1. Au₂Cu (No. 164), (0001) face, slab thickness = 6.7 Å: GGA-PBE workfunction 4.92 eV
2. GeSiCSn (R3m), (11-20) surface, 5.7 Å film: GGA-PBEsol workfunction 4.84 eV
3. B2 nickel monoaluminide, (110) face, slab thickness = 4.0 Å: r²SCAN workfunction 4.85 eV [measured: work function 4.81 eV (CsCl structure (B2), (110) face, photoemission low-energy cutoff)]
4. Th2S3-type dititanium trioxide, (001) face, slab thickness = 8.2 Å: GGA-PBE workfunction 3.65 eV [measured: Ti2O3 (R-3c): work function 3.9 eV (single crystal, (10-12) face, UHV cleaved)]
5. AlBCO (No. 156), atomically thin sheet, thickness of 5 layers: r²SCAN (remark: doubtful) workfunction 2.57 eV
6. Ge2SiC (P3m1), (11-20) surface, 8.8 Å film: DFT-LDA workfunction 4.59 eV
7. TaSnSe4 (P2/m), sheet, 1 layer: r2SCAN+rVV10 workfunction 5.43 eV
8. MoReS₄ (No. 6), atomically thin sheet, thickness of 2 layers: WC workfunction 4.55 eV
9. Ge₂Sb₂Te₅ (GST225) (No. 8), (010) face, slab thickness = 9.0 Å: GGA-PBEsol (remark: doubtful) workfunction 4.63 eV [measured: Ge2Sb2Te5 (metastable rock salt, Fm-3m): work function 5.1 eV (film, (111) face, laser photoemission)]
10. WCrN2 (I4mm), (110) surface, 3.9 Å film: DFT-LDA (remark: doubtful) workfunction 3.93 eV
11. WGeSi (No. 107), (100) face, slab thickness = 8.1 Å: GGA-PBE workfunction 4.77 eV
12. TiNiSi₄ (No. 123), (101) face, slab thickness = 12.6 Å: GGA-PBEsol workfunction 4.98 eV